First-principles data

Zn2InAl3O8 (R-3m), at 4 GPa by hybrid DFT (HSE06) => calculated direct band gap 4.853 eV
Ruddlesden-Popper Sr$_{2}$ZrO$_{4}$ (I4/mmm) by DFT-PBEsol => calculated direct band gap 3.285 eV
tetragonal Hf1 O8 Si2 Zr1 (I-4m2), +1% biaxial strain in (110), no Poisson relaxation by DFT-PBEsol => calculated direct band gap 4.704 eV
tetragonal ordered In$_{0.25}$Ga$_{0.75}$As (P-4m2), constrained to the InGa$_{3}$P$_{4}$ lattice by PBE0 => calculated direct band gap 2.502 eV [experimental value: In0.25Ga0.75As (alloy, F-43m): band gap = 1.18 eV (film, strained on GaAs, optical measurement)]
tetragonal ordered Hf$_{0.5}$Zr$_{0.5}$O$_{2}$ (P-4m2) by PBE0 => calculated direct band gap 6.819 eV
rutile hafnium oxide, uniaxially strained by +1% along [110] by DFT-PBEsol => calculated direct band gap 3.855 eV [experimental value: unstrained HfO2 (phase not stated): smallest direct gap = 5.9 eV]
AlN (aluminum nitride), (0001)-plane biaxial strain: +1% by PBE0@PBE => calculated direct band gap 6.024 eV [experimental value: unstrained AlN (wurtzite, P63mc): band gap = 6.2 eV (300 K, direct)]
Mg2SiO4 (P-3m1), started as C2/m by DFT (r2SCAN) => calculated direct band gap 5.597 eV [experimental value: Mg2SiO4 (forsterite, Pnma): band gap = 7.8 eV]
trigonal Cd4 S3 Se3 Zn2 (P3m1) by PBEsol+U => calculated direct band gap 0.706 eV
trigonal ZnSiN$_{2}$ (zinc silicon nitride) (P3m1), +3.6% biaxial strain in (0001), no Poisson relaxation by PBE0@PBE => calculated direct band gap 2.499 eV
trigonal ordered AlAs$_{0.5}$Sb$_{0.5}$ (P3m1) by GW (G0W0@PBE) => calculated direct band gap 1.275 eV
tetragonal Bi1 La1 O6 Sc2 (P4/mmm) by HSE03 => calculated direct band gap 2.720 eV
MgCdZn3O5 (R3m), -1.5% biaxial strain in the (10-10) plane by DFT-PBE => calculated direct band gap 0.500 eV
monoclinic Al1 As2 B4 N3 (Cm), under 3 GPa by GW (G0W0@PBEsol) => calculated direct band gap 1.606 eV
MgF2 (Pa-3), at 20 GPa by GW (G0W0@PBEsol) => calculated direct band gap 12.47 eV [experimental value: MgF2 (P42/mnm) at ambient pressure: band gap = 12.2 eV]
orthorhombic Ca1 Cd1 O4 Zn2 (Amm2), (010)-plane biaxial strain: +1.5% by hybrid DFT (HSE06) => calculated direct band gap 2.288 eV
orthorhombic Al2 Hf1 O6 Sr1 (Imm2), under 3 GPa by HSE06@PBE => calculated direct band gap 5.929 eV
rhombohedral As1 Sc1 Se2 Te1 (R3m) by PBE+D3(BJ) => calculated direct band gap 0.783 eV
monoclinic Ge1 In2 O7 Si1 (Cm), (100)-plane biaxial strain: +0.8% by HSE06@PBE => calculated direct band gap 4.221 eV
2H-silicon carbide (P6$_{3}$mc), initially wurtzite by HSE06@PBE => calculated direct band gap 5.029 eV [experimental value: SiC (3C, F-43m): smallest direct gap = 6.0 eV (298 K)]
cubic yttrium oxyfluoride (F-43m) by GW (G0W0@PBE) => calculated direct band gap 8.043 eV [experimental value: YOF (R-3m): band gap = 7.2 eV (powder)]
tetragonal Cl3 Cs2 Ge2 I3 (P-4m2) by HSE06@PBE => calculated direct band gap 0.808 eV
ordered SnS$_{0.5}$Se$_{0.5}$, 2D sheet, uniaxial strain of -1.2% parallel to the shortest primitive vector by HSE06@PBE => calculated direct band gap 1.305 eV
HfSiO4 (F-43m) by GW (G0W0@PBE) => calculated direct band gap 6.932 eV